formula	symmetry	case	experimental value	functional	VBM depth below vacuum [eV]
Sc₂AlN₃	-	(101̄0)-oriented slab, around 8 Å thick, {211} surface in the parent cubic setting, substitutional Y on the outermost Sc sites	-	r²SCAN+rVV10	3.16
alpha-PbO2-type titanium dioxide	-	(001)-oriented surface, t_film = 9.8 Å	TiO2 (P42/mnm): ionisation energy 7.36 eV (single crystal, (001) face, photoelectron spectroscopy)	HSE06	7.99
Cd₂ZnTe₃	Imm2	(010)-oriented surface, t_film = 20.2 Å	-	PBEsol	5.14
SnSi₂Ge₃	P3m1	(112̄0)-oriented surface, H-terminated 6.2 Å slab	-	r2SCAN	4.89
α-germanium selenide	-	2D form, number of layers: 4	GeSe (orthorhombic (GeS-type, Pnma)): ionisation energy 5.47 eV (photoemission)	rev-vdW-DF2	4.74
La₂NiSnO₆	P2₁/c	(010)-oriented surface, t_film = 5.8 Å	-	PBE	4.48
Y2Si3N4O3	P-421m	(100) surface, 11.4 Å film	-	PBEsol	4.63
GaAlP₂	P3m1	(112̄0)-oriented surface, t_film = 9.7 Å	-	HSE06@PBE	6.07
rock-salt LaAs	Fm-3m	(001) surface, 9.3 Å film	-	PW91+SOC	3.74
chalcopyrite copper indium sulfide	-	(110)-oriented surface, t_film = 7.8 Å	CuInS2 (I-42d): ionisation energy 5.05 eV	HSE06	5.82
InSb₃Se₃Te₃	-	Te_Se× defect (site 2 of 3) in a sheet, simulation box of 20 atoms	-	PBEsol	5.16
monoclinic AlGaO₃	-	(100)-oriented surface, t_film = 17.7 Å	-	PBE	7.04